InPO$_{4}$ (I4$_{1}$/amd)
functional: GGA-PBEsol
K$_{0}$: 148 GPa
observed: InPO4 (Cmcm): bulk modulus 97 GPa (powder, synchrotron XRD in a diamond anvil cell)

Al$_{5}$CuNi$_{2}$ (Pm)
functional: MACE-MPA-0 (machine-learned potential)
K$_{0}$: 123 GPa

PdRu$_{3}$Y$_{4}$ (P4/mmm)
functional: HSE
K$_{0}$: 114 GPa

ZnCu$_{2}$Au (P4/mmm)
functional: GGA-PBEsol
K$_{0}$: 156 GPa